According to r2SCAN meta-GGA, AlBN₂ (R3m) (biaxially strained by +2% in the (0001) plane, cell otherwise fixed) has a lowest optical phonon at the zone centre (negative if imaginary) of 314.6 cm⁻¹. According to r2SCAN meta-GGA, Fe₃MnSb₈O₁₆ (C222) has a net moment of 0.04 μB/atom. According to PBE+D3(BJ), Mo₂W₂SeTe₇ (Pm) has a density of states within about 0.4 eV of the Fermi level of 0.339 states/eV per atom. According to DFT (PBE), Ge₃SiO₈ (P2/m) (uniaxial [001] strain of -1.6%) has a lattice constant a of 4.448 Å, a lattice constant b of 2.862 Å, a lattice constant c of 8.718 Å, a density of 5.596 g/cm³, a mean distance to the nearest neighbour of 1.853 Å and a shortest distance from Ge to its first shell of neighbours of 1.876 Å. According to PET-OMat-S (machine-learned potential), MoW intermetallic (P4/mmm) (remark: without LO-TO splitting) has a top optical phonon of 262 cm-1. At the MACE-MPA-0 (machine-learned potential) level, Sn₂GeSiO₈ (Cmmm) shows a bulk modulus of 206 GPa. At the r2SCAN meta-GGA level, niobium carbide (Nb₈C₅) (R-3m) shows a density of 7.691 g/cm³, a mean distance to the nearest neighbour of 2.186 Å, a lattice constant a of 6.275 Å, a lattice constant c of 15.26 Å and a mean distance from the Nb site to its first shell of neighbours of 2.196 Å. According to Stillinger-Weber (force field), cadmium zinc sulfide (CdZnS₂) (P-4m2) has an energy relative to the P3m1 structure of -6.84 meV/atom. At the GFN1-xTB (tight binding) level, gallium aluminum phosphide (Ga₃AlP₄) (P-4m2) shows an elastic constant C44 of 47.02 GPa, a Poisson's ratio (Hill average) of 0.274, a Vickers hardness (empirical estimate) of 5.583 GPa, a longitudinal speed of sound in a polycrystal of 5.948 km/s, a transverse speed of sound in a polycrystal of 3.317 km/s and an elastic Debye temperature of 391.0 K. According to DFT-LDA, zirconium tungsten titanium silicide (Zr₂WTiSi₄) (Pm) (uniaxial [100] strain of -0.8%) has a density of states within about 0.2 eV of the Fermi level of 0.533 states/eV per atom, an energy relative to the unstrained cell of 1.009 meV/atom and a uniaxial stress, positive in tension of -2.351 GPa. At the rSCAN level, gallium aluminum oxide (Ga₃AlO₆) (Cm) (+4.5% shear deformation between [100] and [010]) shows a hole mass (harmonic mean over directions) of 3.382 m_e. At the DFT (PBEsol) level, gallium aluminum nitride (GaAlN₂) (P3m1) shows a lowest optical phonon at the zone centre (negative if imaginary) of 181.2 cm⁻¹, a mean electronic relative permittivity of 5.128, a long-wavelength refractive index (mean over directions) of 2.265 and a birefringence (extraordinary less ordinary index) of 0.040. When Al0.5Ga0.5N (alloy, P63mc) is measured, the electronic permittivity is 4.4 (film, in the basal plane, infrared ellipsometry).